Calculated properties

HISS predicts that BaMgAsH (space group P3m1) has a theoretical smallest valence-to-conduction band gap at the same k-point of 3.267 eV and a reciprocal of the direction-averaged inverse hole effective mass of 0.580 m₀. HISS+SOC predicts that InGa₂P₃ (space group C2) has a theoretical smallest valence-to-conduction band gap at the same k-point of 2.510 eV. HSEsol gives CsAgSnCl₆(112̄0) (space group P312) (13.6 Å thick film) a theoretical smallest valence-to-conduction band gap at the same k-point of 3.005 eV. HSE06 predicts that NaAcPo₂ (space group R3̄m) has a theoretical smallest valence-to-conduction band gap at the same k-point of 2.312 eV. HSE06@PBE gives Ba₂MgSO₆(110) (space group Fm3̄m) (11.0 Å thick film) a theoretical smallest valence-to-conduction band gap at the same k-point of 3.001 eV. Experiment gives bulk Ag2CdSiS4 (Pmn21) a band gap of 2.56 eV (powder, diffuse reflectance). HSE12 gives the (100) surface of Ag2CdSiS4 (space group I-42m) (8.3 Å film) a theoretical smallest valence-to-conduction band gap at the same k-point of 1.593 eV. HSE06 gives BaInTaO₅ (space group C2/c) a theoretical smallest valence-to-conduction band gap at the same k-point of 4.279 eV. HSE06 predicts that 4H-Ge(101̄1) (space group P6₃/mmc) (d_slab = 10.9 Å, hydrogen termination) has a theoretical smallest valence-to-conduction band gap at the same k-point of 1.556 eV. HSE06 gives ordered Cd₀.₅Hg₀.₅S₀.₂₅Te₀.₇₅(112̄0) (space group R3m) (4.5 Å thick film) a theoretical smallest valence-to-conduction band gap at the same k-point of 2.296 eV. r²SCAN predicts that the (010) surface of PbSnSSe (space group Cm) (18.8 Å film) has a theoretical smallest valence-to-conduction band gap at the same k-point of 0.988 eV. HSE06 predicts that YCuSe₂ (space group P3m1) has a theoretical smallest valence-to-conduction band gap at the same k-point of 2.602 eV. HSE06 predicts that clinopyroxene CaZnGe₂O₆(001) (10.5 Å thick film) has a theoretical smallest valence-to-conduction band gap at the same k-point of 4.403 eV.